Calculated properties

- Bi4InSe7 (P-3m1): r2SCAN+rVV10 volume-normalized absorption cross section of a small nanosphere in water (400–700 nm) 6.3 μm²/μm³, volume-normalized absorption cross section of a small nanosphere in water (700–1350 nm) 2.4 μm²/μm³
- Pd1 Pt1 Sn2 Ti2 (Pm, No. 6): r2SCAN occupation n_3d per Ti atom 2.8, mean energy of the filled titanium 3d states measured from the valence band edge -1.63 eV, occupation n_4d per Pd atom 9.2, mean energy of the filled palladium 4d states measured from the valence band edge -3.94 eV, occupation n_5d per Pt atom 8.9, mean energy of the filled platinum 5d states measured from the valence band edge -4.07 eV
- Mg5Ag12Al2 (C2/m): r2SCAN occupation n_4d per Ag atom 9.9, occupied Ag 4d band center relative to the Fermi level -5.20 eV, occupation n_3p per Al atom 2.9, occupied Al 3p band center relative to the Fermi level -3.24 eV
- Ba1 O6 Sr1 W1 Zn1 (F-43m, No. 216): r2SCAN+SOC Eg (r2SCAN+SOC) 3.28 eV [lab value: Ba1 O6 Sr1 W1 Zn1 (Fm-3m): band gap = 3.5 eV (powder, 295 K, diffuse reflectance)]
- Ag2 In1 Se3 (Cc, No. 9): r2SCAN+rVV10 C46 -3.2 GPa
- C22H16N2O12 (P-1, No. 2): r2SCAN+SOC SOC-induced valence-band spin splitting 0.00 meV, coefficient α of the SOC-induced valence-band spin splitting 0.00 eV Å, conduction-band spin splitting Δc 0.00 meV, spin-splitting coefficient α for conduction electrons 0.00 eV Å
- Au3 Ba8 Zn1 (R-3m, No. 166): r2SCAN+rVV10 density of states at the Fermi level with spin-orbit coupling 1.20 per eV per atom
- As4 K2 Sn1 Zn3 (Cm, No. 8): r2SCAN+rVV10 cell volume per atom 25 Å3/atom
- Ga1 In2 Mg6 (C2/m, No. 12): r2SCAN principal component of the electric field gradient at the indium site -4.07 ×10²¹ V/m², EFG asymmetry parameter η at the In site 0.66, modulus of the indium nuclear quadrupole coupling e²Qq/h 76.0 MHz, highest-frequency In NQR line 12.2 MHz, principal component of the electric field gradient at the gallium site -2.59 ×10²¹ V/m², EFG asymmetry parameter η at the Ga site 0.68
- Fe1 Mn1 P2 Zr1 (I-4m2, No. 119): r2SCAN ⟨V_Bader⟩(Zr) 13.2 Å3, ⟨V_Bader⟩(Mn) 10.4 Å3, ⟨V_Bader⟩(Fe) 10.7 Å3, ⟨V_Bader⟩(P) 15.0 Å3
- Ag1 As1 Ba1 (P63/mmc, No. 194): r2SCAN+rVV10 in-plane electron effective mass m*ab 0.090 m_e, electron effective mass along c 0.54 m_e
- CsCl-type GdAl: r2SCAN highest spin moment in any atom-centred sphere 7.28 μB